EAM (force field) run on hexagonal Fe4PtNi (space group P6/mmm, hexagonal), -2% isotropic strain within the (0001) plane finished: average volume per atom = 11.0 A^3/atom
PET-MAD-S 1.6 (machine-learned potential) run on Ge4Sn2S3Te3 (space group P3m1) finished: enthalpy of formation = -0.15 eV per atom
rMS-RPBEl run on triclinic C17H10FN3O2 (space group P-1, triclinic), at p = 4.5 GPa finished: computed VBM–CBM gap = 2.24 eV
PBEsol run on tetragonal ordered SrTa0.5Nb0.5NO2 (space group P4cc, tetragonal), at p = 2.5 GPa finished: hole effective mass (harmonic mean over directions) = 0.497 mₑ
SevenNet-0 (machine-learned potential) run on tetragonal NpCl4 (space group I41/amd, tetragonal) finished: average volume per atom = 26.7 A^3/atom; vs experimental value: volume = 25.38 Å³/atom (diffraction)
PBEsol run on tetragonal Mn4Co3Pd (space group P4/mmm, tetragonal) finished: density of states within about 0.2 eV of the Fermi energy = 0.781 states/eV per atom, electron spin polarization in an energy window around E_F = 70.37 %, largest atomic spin magnetic moment = 3.382 μ_B, MCA energy (positive for easy-axis anisotropy) = 0.029 meV/atom, magnetocrystalline anisotropy constant K (K > 0 for an easy axis) = 0.385 MJ/m³, local orbital moment on the most magnetic species = 0.011 μ_B
r2SCAN run on monoclinic K2SrCd2Te4 (space group C2/m, monoclinic), -0.8% isotropic strain within the (010) plane finished: average volume per atom = 36.4 A^3/atom
HSE06 run on PrBiSe3 (space group Cmcm) finished: largest atomic spin magnetic moment = 1.918 μ_B
MACE-MPA-0 (machine-learned potential) run on tetragonal Ta8Ru3In (space group P4/mmm, tetragonal) finished: Voigt–Reuss–Hill shear modulus = 52.35 GPa, VRH-averaged elastic modulus E = 145.1 GPa, c11 = 281.5 GPa, c12 = 195.2 GPa, c13 = 186.0 GPa, c33 = 232.1 GPa
r2SCAN run on cubic Pb2HfNbO6 (space group Fm-3m, cubic) finished: density of states within about 0.2 eV of the Fermi energy = 0.432 states/eV per atom
r2SCAN run on TcPdO4 (space group P21/c), +3% biaxial strain in the (001) plane, other dimensions held (remark: doubtful: two programs disagree under PBEsol) finished: total energy per atom referenced to zero strain = 20.70 meV/atom
HSE06 run on cubic Ti6Al2O (space group Fm-3m, cubic), cell parameters taken from Ti6In2O finished: computed lowest direct bandgap = 0.485 eV
PBEsol run on orthorhombic MnFe5CoNi (space group Immm, orthorhombic), (001) biaxial strain, ε_∥ = +3%, ε_⊥ = 0 finished: computed VBM–CBM gap = 0.00 eV
TM run on monoclinic B4N2PSb (space group Cm, monoclinic) finished: density of states within about 0.2 eV of the Fermi energy = 0.141 states/eV per atom
r2SCAN-L run on hexagonal CoWAs2 (space group P63/mmc, hexagonal) finished: enthalpy of formation = -0.08 eV per atom
GFN1-xTB (tight binding) run on orthorhombic In6PAs5 (space group C222, orthorhombic) finished: Voigt–Reuss–Hill shear modulus = 15.07 GPa, VRH-averaged elastic modulus E = 41.41 GPa, Poisson's ratio ν_H in the Hill approximation = 0.374, H_V (empirical estimate) = 2.276 GPa, polycrystalline longitudinal sound velocity = 3.708 km s⁻¹, aggregate shear-wave velocity V_S = 1.664 km s⁻¹
MACE-MPA-0 (machine-learned potential) run on tetragonal Co8Pt (space group I4/mmm, tetragonal) finished: average volume per atom = 11.5 A^3/atom
HSE06@PBE run on Hf3ZrO8 (space group P-4m2), -1% biaxial strain in the (110) plane finished: computed VBM–CBM gap = 6.33 eV
PBEsol run on TiTeSe4O12 (space group P-1) finished: enthalpy of formation = -1.23 eV per atom
WC run on IrCoAl2 (space group P4/mmm), +1% biaxial strain in the (001) plane finished: total magnetic moment per atom = 0.06 μB/atom
SevenNet-l3i5 (machine-learned potential) run on orthorhombic TlSr2BiO5 (space group Immm, orthorhombic) (remark: without LO-TO splitting) finished: ω_max(Γ) = 570 1/cm
HSE06 run on tetragonal Sr3Al (space group P4/mmm, tetragonal) finished: c13 = 12.05 GPa, c33 = 23.44 GPa, c44 = 15.88 GPa, polycrystalline longitudinal sound velocity = 3.467 km s⁻¹, aggregate shear-wave velocity V_S = 2.077 km s⁻¹, Debye temperature from elastic wave velocities = 195.0 K
evGW0@PBEsol run on trigonal W3S2Se2Te2 (space group P3m1, trigonal), 4% unlike-species pairs, P3m1 ordering finished: computed VBM–CBM gap = 0.75 eV
AM05 run on Ti2V3Rh (space group R-3m) finished: density of states within about 0.2 eV of the Fermi energy = 0.672 states/eV per atom